Simulation summary

Task: estimate the PBE result for URuB$_{4}$ (Cmmm).
Answer: density 10.49 g/cm³, energy above competing phases -62 meV/atom, cohesive energy 6.87 eV/atom and states at Fermi level 0.74 per eV per atom

Task: estimate the r2SCAN result for VW$_{6}$Os (I4/mmm).
Answer: density 18.16 g/cm³, energy above competing phases 84 meV/atom, cohesive energy 7.57 eV/atom and states at Fermi level 0.48 per eV per atom

Task: estimate the PBE result for SrCaLu$_{2}$O$_{5}$ (Cmcm).
Answer: density 7.11 g/cm³, energy above competing phases 18 meV/atom and cohesive energy 6.26 eV/atom

Task: estimate the r2SCAN+rVV10 result for KMnTe$_{2}$ (I-4m2).
Answer: volume 32.7 Å³ per atom

Q: What does r2SCAN give for potassium magnesium carbonate (K$_{2}$Mg(CO$_{3}$)$_{2}$) (R-3m) (spin-paired calculation)?
A: The formation energy is -2.06 eV per atom.

Q: What does G₀W₀@r2SCAN give for stishovite (SiO2) (P42/mnm)?
A: The least direct gap by G0W0 from r2SCAN is 9.14 eV and the excess of the least direct gap over the band gap by G0W0 from r2SCAN is 0.00 eV.
When it is measured, the optical gap is 8.75 eV (single crystal, 290 K, optical absorption threshold).

Q: What does r2SCAN+rVV10 give for Bi$_{2}$GaTe$_{2}$Br$_{5}$ (P-1)?
A: The density is 5.80 g/cm³, the energy above competing phases is 10 meV/atom and the cohesive energy is 2.74 eV/atom.

Task: estimate the PBE result for TiFe$_{6}$Co$_{3}$ (P4/mmm).
Answer: density 7.82 g/cm³, energy above competing phases 30 meV/atom, cohesive energy 5.09 eV/atom and states at Fermi level 0.54 per eV per atom

Task: estimate the r2SCAN+rVV10 result for lithium iodide (LiI) (P-3m1).
Answer: computed band gap 4.69 eV
Measurements on LiI (Fm-3m) find a band gap of 6.0 eV.

Q: What does r2SCAN+U give for Cs$_{2}$RbCrO$_{4}$ (P2$_{1}$) (remark: the crystal is unstable)?
A: The energy to give off O2 is 6.40 eV per molecule.

Task: estimate the r2SCAN result for Ni$_{3}$HgGeS$_{2}$ (R-3m).
Answer: volume 15.7 Å³ per atom

Task: estimate the r2SCAN+U result for BiFe$_{3}$O$_{3}$(TeO$_{3}$)$_{3}$ (R3c).
Answer: volume 16.2 Å³ per atom

Task: estimate the r2SCAN result for YCuTeSe (P3m1).
Answer: computed least direct gap 1.12 eV

Task: estimate the HSEsol result for K2BaSbH (P4/mbm).
Answer: net magnetic moment 0.00 μB per atom

Task: estimate the r2SCAN+rVV10 result for CsAgF$_{5}$ (P4/nmm).
Answer: volume 18.2 Å³ per atom

Task: estimate the r2SCAN result for Ba$_{2}$LaTaO$_{6}$ (C2/m).
Answer: volume 16.2 Å³ per atom